DFT results

Formula	Symmetry	Case	measured	Functional	Remark	Result
Ag3BaCaO6Sr	Cm, No. 8	-	-	LAK	-	average DOS within approximately ±0.4 eV of the Fermi level 0.155 states/eV per atom
MgCd2Te3	Cc	(010) surface, 13.7 Å film	-	r2SCAN	-	E_vac − E_CBM 3.60 eV
CdGeHgSe4	I-4, No. 82	-	-	DD-RSH-CAM	-	calculated E_gap 1.85 eV
Co3Si	P63/mmc	Li substituting for Si, 16.7% Li	-	PBEsol	-	spin polarization near the Fermi level -49.52 %; maximum atom-resolved spin moment 1.219 μB
S6SnTiZr	P3m1, No. 156	Ta_{Ti} center, site fraction 1/4	-	r2SCAN+rVV10	-	ΔE_sub 0.89 eV
Fe5Ga (110) surface	C2/m, No. 12	10.4 Å thick film	-	r2SCAN	-	workfunction 3.82 eV
HfSb2	I4/mcm	(101) surface, 4.5 Å film	-	HSE06	-	workfunction 4.53 eV
Al2CuSc3 (101) surface	P4/mmm, No. 123	9.2 Å thick film	-	HISS	-	workfunction 3.70 eV
Co13Rh3	P-6m2, No. 187	-	-	r2SCAN	-	average DOS within approximately ±0.4 eV of the Fermi level 0.804 states/eV per atom; spin polarization near the Fermi level -64.85 %; maximum atom-resolved spin moment 2.058 μB
ordered In0.75Ga0.25Se	P3m1, No. 156	Hg_{Ga} center, site fraction 1/4	-	r2SCAN+D3(BJ)	doubtful: the moment doesn't fit the electron count, so bands are partly filled on this k-mesh	total magnetization of the cell 0.557 μB; maximum atom-resolved spin moment 0.035 μB
Co6HfSi6Zr2	I4/mmm, No. 139	-	-	PBEsol	-	C33 353.9 GPa; C44 122.8 GPa; Poisson's ratio ν_H in the Hill approximation 0.256
BMg2N3Zn	I4/mmm, No. 139	-	-	HSE06	doubtful: it includes the strain energy of another functional's geometry	formation energy referenced to the P4/mmm phases of Mg3BN3 and Zn3BN3 -16.22 meV/atom
CuGa2Sc (001) surface	Cmcm, No. 63	9.5 Å thick film	-	PBEsol	-	average DOS within approximately ±0.2 eV of the Fermi level 0.481 states/eV per atom
Br3In	C2/m, No. 12	nanosheet, 2-layer	-	r2SCAN+D3(BJ)	-	ionization potential (IP) 7.58 eV
AuCdKS2 (010) surface	P2/c, No. 13	21.4 Å thick film	-	HISS	doubtful: it includes the strain energy of another functional's geometry	specific surface energy 0.48 J/m²
ordered Ir3In0.5Al0.5	P4/mmm, No. 123	neutral Al_{Ir} center (next to 4 Al and 8 Ir), 32-atom supercell	-	vdW-DF3-opt1	-	average DOS within approximately ±0.4 eV of the Fermi level 0.961 states/eV per atom
CuGa5	I4/mcm, No. 140	Ni_{Cu} center, site fraction 1/4	-	r2SCAN	-	ΔE_sub -1.11 eV
La3MgZn4 (10-10) surface	R-3m, No. 166	7.3 Å thick film	-	r2SCAN	-	average DOS within approximately ±0.2 eV of the Fermi level 0.891 states/eV per atom
Fe3SiY2	P6_3/mmc, No. 194	-	-	HISS	-	calculated E_gap 0.00 eV
MnN2Ni (110) surface	I-42d, No. 122	9.0 Å thick film	-	HSE06	-	workfunction 5.04 eV
CdI2-type S2Si	-	Ru_{Si} center, site fraction 1/9	-	LDA	doubtful: the moment doesn't fit the electron count, so bands are partly filled on this k-mesh	total magnetization of the cell 1.56 μB; maximum atom-resolved spin moment 0.760 μB
Cr3FeCo8	Cm	-	-	MACE-MPA-0 (machine-learned potential)	-	mean atomic volume 10.8 Å³ per atom
LaRhNiSnAs	P4/nmm	(100) surface, 6.4 Å film	-	r2SCAN	doubtful: the cell's symmetry or starting geometry may have kept it from a lower structure	specific surface energy 1.11 J/m²
S2Ti	P6_3mc, No. 186	-	S2Ti (C2/m): volume 39.12 Å³/atom (diffraction)	rVV10	-	mean atomic volume 19.9 Å³ per atom
Ni2ScZr2 (100) surface	P4/mbm, No. 127	10.9 Å thick film	-	PBEsol	-	average DOS within approximately ±0.2 eV of the Fermi level 0.924 states/eV per atom
MoNbSi	Pnma, No. 62	-	-	r2SCAN+SOC	-	average DOS within approximately ±0.4 eV of the Fermi level 0.644 states/eV per atom
BrInO4Sb2	P4/mmm, No. 123	Cl_{Br} center, site fraction 1/4	-	MACE-MPA-0 (machine-learned potential)	-	ΔE_sub -0.35 eV
Ti2Pt2Pd	P4/mbm	-	-	MACE-MPA-0 (machine-learned potential)	-	C44 64.88 GPa; Poisson's ratio ν_H in the Hill approximation 0.369
Se3SiY4	I4/mmm, No. 139	neutral V_{Si} center, relative to the pure elements, supercell of 32 atoms	-	LDA	doubtful: it includes the strain energy of another functional's geometry	E_form 2.82 eV
Rh2Al5	P63/mmc	W substituting for Rh (12-fold site), 1 in 8	-	r2SCAN	-	ΔE_sub 3.28 eV
HfNiP (010) surface	Pnma, No. 62	7.3 Å thick film	-	r2SCAN+rVV10	-	average DOS within approximately ±0.2 eV of the Fermi level 0.773 states/eV per atom
Al5CoCu3Ni (110) surface	P4mm, No. 99	4.1 Å thick film	-	PBEsol+DMFT	-	largest long-lived d-shell local moment in the paramagnetic state 0.645 μB; largest instantaneous d-electron local moment 1.446 μB; ratio of the quasiparticle effective mass to the band mass 1.609